Q: What does WC give for UPt2Sn in P6_3/mmc (+2.4% isotropic strain within the (0001) plane)?
A: The calculated band gap Eg is 0.00 eV.
As measured, unstrained UPt2Sn (ZrPt2Al type, P63/mmc) has a band gap of 0 eV (a metal, no gap).

Q: What does PBEsol give for Ag2AuSn in P4/mmm?
A: The calculated band gap Eg is 0.00 eV.

Q: What does PBEsol give for InGa4Sb5 in Imm2 (in the unit cell of InAl4Sb5)?
A: The calculated band gap Eg is 0.00 eV.

Task: estimate the TASK result for TiIrSi in Pnma.
Answer: calculated band gap Eg 0.00 eV

Q: What does rVV10 give for C34H44 in P-1 (remark: doubtful: the cell isn't fully relaxed)?
A: The calculated band gap Eg is 1.46 eV.

Task: estimate the HSE06 result for Pt2Ni3Pb4 in P3m1 (-1.5% biaxial strain in the (0001) plane).
Answer: calculated band gap Eg 0.00 eV

Q: What does HISS give for scheelite-type CaMoO4 in I4_1/a?
A: The calculated band gap Eg is 5.58 eV.
Experiment gives it a band gap of 4.5 eV (tetragonal scheelite, single crystal, optical absorption).

Task: estimate the LDA result for Hf4MgC2As in P-6m2 (-0.8% uniaxial strain parallel to [0001]).
Answer: calculated band gap Eg 0.00 eV

Q: What does HSE06 give for Zn6S5Se in R3m?
A: The calculated band gap Eg is 2.77 eV.

Q: What does LDA give for Pb2HgS3 in Immm?
A: The calculated band gap Eg is 0.00 eV.

Task: estimate the HSE03 result for Zr2TiSe3Te3 in P3m1 (at 4.5 GPa).
Answer: calculated band gap Eg 0.00 eV

Task: estimate the HSE06 result for PbPtO4 in I41md (on the lattice of SnPtO4).
Answer: calculated band gap Eg 2.40 eV

Q: What does r²SCAN+D3(BJ) give for C4H10N2S4 in P2_1/c (applied [010]–[001] shear of +1.5%)?
A: The calculated band gap Eg is 0.59 eV.

Task: estimate the mBEEF result for SrGe2I6 in C2/m (under biaxial strain of +2% in the (001) plane, other dimensions fixed).
Answer: calculated band gap Eg 2.57 eV

Q: What does PBE0 give for BiAsSe3 in P2_1/m?
A: The calculated band gap Eg is 1.52 eV.

Task: estimate the HLE16 result for LiH4PCO3 in P2_1/c (+1.2% uniaxial strain parallel to [010]).
Answer: calculated band gap Eg 7.80 eV